compound  space group  system  theory  remark  result  experimental value
SnCaF₆  P3̄1c, no. 163  -  r2SCAN+rVV10  -  ρ_calc 3.84 g/cm^3; signed distance to the hull of all other phases (positive above) -69 meV atom⁻¹; crystal binding energy relative to isolated atoms 4.69 eV atom⁻¹  -
NaSn₆Ge₂₄MoTe₃₂  P1, no. 1  -  r2SCAN+rVV10  -  average volume per atom 28.1 A^3/atom  -
W3Te2S4  C2/c  -  r2SCAN+rVV10  -  average volume per atom 21.0 A^3/atom  -
Zn₄PSeSCl  I4̄, no. 82  -  HSE06  -  average volume per atom 22.0 A^3/atom  -
Ni₄CaB  P6/mmm, no. 191  -  PBEsol  -  ρ_calc 6.57 g/cm^3; DOS at the Fermi level 0.50 per eV per atom  -
TiWC2  P63/mmc  neutral Ti vacancy  r2SCAN  -  vacancy formation energy of the least electronegative element 6.35 eV; change in total supercell magnetisation on introducing a vacancy 0.00 μ_B  -
SrLi₂B₁₄  P4/mbm, no. 127  -  r2SCAN, harmonic  -  lowest zone-center optical phonon frequency from r2SCAN (imaginary modes shown as negative) 105 cm-1; r2SCAN frequency of the highest-lying Γ phonon before the LO-TO correction 1232 cm-1; softest cell-doubling zone-boundary phonon in r2SCAN (imaginary frequencies given as negative) 82 cm-1; largest imaginary phonon frequency (r2SCAN, given as negative, 0 if none) 0 cm-1; ω_max (r2SCAN) 1233 cm-1; average phonon frequency (r2SCAN) 600 cm-1  -
RaTe (radium telluride)  P6₃/mmc, no. 194  -  HSE06  -  calculated Eg^dir 2.78 eV; calculated E_gap with SO coupling 2.38 eV  -
(1 1 0) Ru₂MnV₄Ti surface  P4/mmm, no. 123  -  r2SCAN  -  surface energy σ 2.66 J m⁻²  -
Zr9C6As4  C2/m  -  r2SCAN  -  average volume per atom 15.8 A^3/atom  -
Ca2Pd2Sn  P4/mbm  no spin  r2SCAN  -  formation energy per atom -0.73 eV atom⁻¹  -
InCa₃O  Pm3̄m, no. 221  -  r2SCAN  the magnetic order is undecided  magnetic moment 0.06 μ_B/atom  -
V₂CdO₅  Cmcm, no. 63  -  r2SCAN  -  ρ_calc 4.33 g/cm^3; signed distance to the hull of all other phases (positive above) 37 meV atom⁻¹; crystal binding energy relative to isolated atoms 5.37 eV atom⁻¹  -
Bi2GeS4  R-3m  -  r2SCAN+rVV10  -  modulus of elasticity in shear 25 GPa; modulus of elasticity 62 GPa  -
SnZr₂O₂  I4/mmm, no. 139  -  PBEsol  -  average volume per atom 14.7 A^3/atom  -
IrTi₆Hf₁₆AsO₄₈  Cmmm, no. 65  -  r2SCAN  -  formation energy per atom -3.39 eV atom⁻¹  -
HgBaKS₂F  Pmmn, no. 59  -  HSE06  -  calculated energy gap 2.18 eV  -
PbTe₂  Pnnm, no. 58  -  r2SCAN+rVV10  without spin-orbit coupling  calculated energy gap 0.37 eV  -
Re₂O₇ (rhenium(VII) oxide)  Cmc2₁, no. 36  -  r2SCAN  -  formation energy per atom -1.59 eV atom⁻¹  Re2O7 (P212121): formation enthalpy = -1240 kJ/mol, or -1.428 eV per atom
ZnSiP₂ (zinc silicon phosphide)  Pna2₁, no. 33  -  HSE06  -  average volume per atom 19.1 A^3/atom  -
Pb₂₆RbSe₂₆F  R3m, no. 160  -  HSEsol  -  ρ_calc 8.18 g/cm^3; signed distance to the hull of all other phases (positive above) 19 meV atom⁻¹  -
Ta₈CuK₇O₂₄  P4mm, no. 99  -  r2SCAN+U  -  average volume per atom 12.7 A^3/atom  -
Pt₃Rh₁₃Ta₄  P4/mmm, no. 123  -  r2SCAN  -  bulk modulus B 282 GPa  -
HgAg₂GeS₄  Pc, no. 7  -  DD-r2SCANH with spin-orbit coupling  -  calculated energy gap 1.67 eV  -